| crystal | symmetry | case | experiment | method | remark | volume [Å³/atom] |
|---|---|---|---|---|---|---|
| Sr₂LaCu | P4mm, No. 99 | - | - | r²SCAN+SOC | - | 37.4 |
| Na2Mg2AsBi | P4mm | - | - | DFT-r2SCAN | - | 25.7 |
| IrSb | P6₃/mmc, No. 194 | +2.4% [1-100] uniaxial strain | - | MACE-MPA-0 (machine-learned potential) | - | 19.9 |
| YScCTe | P-3m1, No. 164 | - | - | DFT-HSE06 | - | 20.1 |
| YScInN3 | Imm2 | - | - | PET-OMat-S (machine-learned potential) | - | 13.1 |
| Li2AgInCl6 | R3 | - | - | DFT-PBEsol | - | 21.1 |
| Mg₂YAg | F-43m, No. 216 | - | - | MS0 | - | 22.2 |
| BaPtZn2Ge | I4mm | - | - | r²SCAN+SOC | - | 21.1 |
| WSSe | R3m, No. 160 | 2 GPa | - | rev-vdW-DF2 | - | 18.4 |
| Mg₄Mn₄SiGe₃ | I4mm, No. 107 | - | - | SevenNet-0 (machine-learned potential) | - | 15.9 |
| ZrHfGe2O8 | Immm | at 5 GPa | - | SCAN0 | - | 10.5 |
| zircon-type hafnium silicate | - | - | volume 10.73 Å³/atom (diffraction) | PET-OMat-S (machine-learned potential) | - | 11.0 |
| LaPtSi₂ | R-3m, No. 166 | - | - | DFT-PBEsol | - | 19.3 |
| W₂InGaO₈ | Imm2, No. 44 | 6 GPa | - | HSE12 | - | 10.9 |
| TlSe-type In₀.₅Ga₀.₅Se | - | - | - | DFT-HSE06 | - | 25.9 |
| Ti₂InN | C2/m, No. 12 | - | - | DFT-HSE06 | - | 14.1 |
| Pd₃PtAg₂S₆ | P-3m1, No. 164 | - | - | B1WC | - | 17.9 |
| Cd₂GeSe₄ | I-42m, No. 121 | +1.6% biaxial strain parallel to (001) | - | DFT (LDA) | - | 26.5 |
| cesium hexafluoroosmate(V) | R-3, No. 148 | +3% [1-100] uniaxial strain | - | DFT-r2SCAN | doubtful: two programs disagree under PBEsol | 18.1 |
| L12 Ni3Co | Pm-3m | +0.8% biaxial strain in the (001) plane | - | SOGGA | - | 10.4 |
| AuIn | P4/nmm, No. 129 | - | - | DFT-PBEsol | - | 20.7 |
| In₂BP₂Sb | P3m1, No. 156 | - | - | DFT-r2SCAN | - | 23.8 |
| VCrNi₈ | P4/m, No. 83 | +1.2% biaxial strain parallel to (001) | - | SevenNet-0 (machine-learned potential) | - | 11.0 |
| Sn₃SSe₅ | R3, No. 146 | - | - | MACE-MPA-0+D3(BJ) (machine-learned potential) | - | 25.1 |